Simulation summary

Calculations on tetragonal InTaO$_{4}$ (indium tantalate) (P$\bar{4}$m2) with GGA-PBEsol yield a V/N of 11.2 Å3/atom. Experiment gives InTaO4 (P2/c) a volume of 11.98 Å³/atom (diffraction).

With GGA-PBE, we obtain for rhombohedral NbFe$_{3}$Li$_{3}$O$_{8}$ (R$\bar{3}$m) a V/N of 10.4 Å3/atom.

With GGA-PBEsol, we obtain for In2GaAlO4 (P-31m, #162) a V/N of 12.2 Å3/atom.

Calculations on tetragonal WMoO$_{5}$ (I4mm) (under 20 GPa) with GGA-PBE yield a V/N of 13.7 Å3/atom.

Calculations on HfSiC2 (P63mc) with PET-OMAD-S (machine-learned potential) yield a V/N of 13.1 Å3/atom.

With SevenNet-l3i5 (machine-learned potential), we obtain for tetragonal Sn$_{2}$ScNaO$_{6}$ (I$\bar{4}$2m) a V/N of 12.4 Å3/atom.

Calculations on rhombohedral ZnMgTe$_{2}$ (R3m) with DFT-LDA yield a V/N of 29.4 Å3/atom.

Calculations on Si8Ge7C (F-43m) with GGA-PBEsol yield a V/N of 19.8 Å3/atom.

With DFT-LDA, we obtain for cubic Ag$_{2}$S (silver sulfide) (Fm$\bar{3}$m) a V/N of 18.2 Å3/atom. In the lab, Ag2S (P21/c) shows a volume of 18.93 Å³/atom (diffraction).

With r²SCAN, we obtain for tetragonal Pt$_{2}$Si (diplatinum silicide) (I4/mmm) a V/N of 15.4 Å3/atom. Measurements on it find a volume of 15.49 Å³/atom (diffraction).

With EAM (force field), we obtain for tetragonal Co$_{6}$WTa (P4/mmm) ((001)-plane biaxial strain: +0.8%) a V/N of 12.3 Å3/atom.

With GGA-PBE, we obtain for ilmenite-type nickel titanate (-1.2% [1$\bar{1}$00] uniaxial strain) a V/N of 10.2 Å3/atom. In experiments on unstrained NiTiO3 (R-3), the volume is 10.11 Å³/atom (diffraction).

Calculations on rhombohedral Li$_{3}$FeF$_{6}$ (lithium hexafluoroferrate) (R$\bar{3}$) with PBE+U yield a V/N of 10.9 Å3/atom.

Calculations on monoclinic Au$_{2}$Pt$_{3}$Ag (C2) ((001)-plane biaxial strain: +0.8%) with EAM (force field) yield a V/N of 15.7 Å3/atom.

Calculations on rhombohedral Bi$_{2}$AlIn (R$\bar{3}$m) with GGA-PBE yield a V/N of 29.3 Å3/atom.

Calculations on triclinic AlGa$_{3}$In$_{2}$As$_{6}$ (P1) ((001)-plane biaxial strain: +2.4%) with GGA-PBEsol (remark: doubtful: it relaxed to a cell whose proportions differ from the given one's by over 8%) yield a V/N of 25.3 Å3/atom.